{"compound": "Cd1 Pt1 Y1", "system": "(110) thin film, about 8 Å thick, with Zn for the outermost Cd", "method": "DFT (PBEsol)", "mean distance to the nearest neighbour [Å]": 2.814, "height between the outermost atoms [Å]": 5.268, "distance from a replaced site to the nearest atom of the rest of the film [Å]": 2.821}
{"compound": "Sn2SiGe7C10", "space_group": "C2", "method": "GFN1-xTB (tight binding)", "Vickers hardness (empirical estimate) [GPa]": 15.38, "longitudinal speed of sound in a polycrystal [km/s]": 7.109, "transverse speed of sound in a polycrystal [km/s]": 4.129, "elastic Debye temperature [K]": 588.9}
{"compound": "Pd1 Pt1 S2", "system": "(100) thin film, about 9 Å thick ({101} on the underlying tetragonal axes)", "method": "HSE06@PBE", "calculated smallest direct gap [eV]": 1.143}
{"compound": "C5 Si4 Sn1", "space_group": "I-4m2", "system": "neutral Sn self-interstitial (Sn_i), 50-atom cell", "method": "GFN1-xTB (tight binding)", "calculated widest gap near the Fermi level [eV]": 0.425, "calculated gap between filled and empty levels [eV]": 0.337}
{"compound": "Al3 Ga1 La4 O12", "space_group": "R-3", "method": "DFT (PBEsol)", "volume [Å³/atom]": 11.0}
{"compound": "Zr2Ti2NbN5", "space_group": "Immm", "method": "DFT (PBEsol)", "energy of formation [eV/atom]": -1.78}
{"compound": "SRO (SrRuO3)", "space_group": "Cmcm", "system": "neutral vacant Sr site (Va_Sr), 30-atom cell", "method": "optB88-vdW", "density of states within about 0.4 eV of the Fermi level [states/eV per atom]": 0.685}
{"compound": "RhCo2", "space_group": "P-3m1", "method": "SevenNet-0 (machine-learned potential)", "bulk modulus [GPa]": 215}
{"compound": "Li1 Se1 Sn1 Te1", "space_group": "R3m", "method": "DFT (PBEsol)", "density of states within about 0.4 eV of the Fermi level [states/eV per atom]": 0.349}
{"compound": "Cd3Hg2S3Se2", "space_group": "R3m", "method": "PBE+D3(BJ)", "remark": "doubtful: it includes the strain energy of another functional's geometry", "energy of formation [eV/atom]": -0.46}
{"compound": "Cd2 Se1 Te1", "space_group": "R3m", "system": "under -1.2% of biaxial strain in the (0001) plane ({111} on the underlying cubic axes)", "method": "HSE06+D3(BJ)", "calculated widest gap near the Fermi level [eV]": 1.039, "calculated gap between filled and empty levels [eV]": 1.039}
{"compound": "Ga4 In2 P3 Sb3", "space_group": "Pmm2", "system": "neutral In on the Ga site (In_Ga) (next to 4 P), 24-atom cell", "method": "PBE+D4", "density of states within about 0.4 eV of the Fermi level [states/eV per atom]": 0.041}
{"compound": "O6 Pb1 Sn3 Sr2", "system": "two-dimensional (2D) nanosheet", "method": "DFT (r2SCAN)", "remark": "doubtful", "electron affinity [eV]": 0.71}
{"compound": "β-bismuth trifluoride", "system": "(100)-oriented surface, 9.8 Å film", "method": "DFT (PBEsol)", "electron affinity [eV]": 3.32}
{"compound": "In5Ga3P3Sb5", "space_group": "Pm", "method": "WC", "remark": "doubtful: it includes the strain energy of another functional's geometry", "energy of formation [eV/atom]": -0.09}
{"compound": "Ge2 Si1 Sn1", "space_group": "P-4m2", "method": "DFT (PBEsol)", "volume [Å³/atom]": 24.6}
{"compound": "As1 Ga1 La6", "space_group": "P4/mmm", "method": "DFT (r2SCAN)", "calculated band gap [eV]": 0.00}
{"compound": "antimony trisulfide (Sb2S3)", "space_group": "Pnma", "method": "PBE+D3(BJ)", "density [g/cm³]": 4.821, "mean distance to the nearest neighbour [Å]": 2.545, "lattice constant a [Å]": 11.16, "lattice constant b [Å]": 3.842, "lattice constant c [Å]": 10.91, "mean distance from S to its nearest neighbour [Å]": 2.549, "measured": "density 4.6 g/cm³ (293 K), a = 11.33, b = 3.83, c = 11.25 Å (diffraction, on the paper's own axes)"}
{"compound": "Hf1 S3 Se1 Sn1", "space_group": "P3m1", "system": "neutral vacant S site (Va_S) (site 1 of 3), 24-atom cell", "method": "PBEsol0", "calculated widest gap near the Fermi level [eV]": 1.968, "calculated gap between filled and empty levels [eV]": 1.968}
{"compound": "Ge1 Mo1 Si1", "space_group": "I4mm", "system": "(100)-oriented surface, 8.2 Å film", "method": "DFT (PBE)", "surface energy [J/m2]": 2.22}
{"compound": "Al3 Ga2 In1 N6", "space_group": "P3m1", "system": "neutral Ga on the Al site (Ga_Al) (site 3 of 3), 36-atom cell", "method": "HSE06@PBE", "calculated widest gap near the Fermi level [eV]": 2.390, "calculated gap between filled and empty levels [eV]": 2.390}
{"compound": "Pb3 S1 Se1 Te1", "space_group": "P3m1", "system": "(11-20)-oriented surface, 6.6 Å film", "method": "DFT (PBEsol)", "electron affinity [eV]": 4.04}
{"compound": "Pt4 Se10 Sn1", "space_group": "C2/m", "system": "two-dimensional (2D) nanosheet, 2 layers", "method": "PBE+D3(BJ)", "ionization energy [eV]": 4.96}
{"compound": "La1 Lu1", "system": "(11-20) thin film, about 11 Å thick, with Sc for the outermost La", "method": "DFT (PBE)", "work function [eV]": 3.23}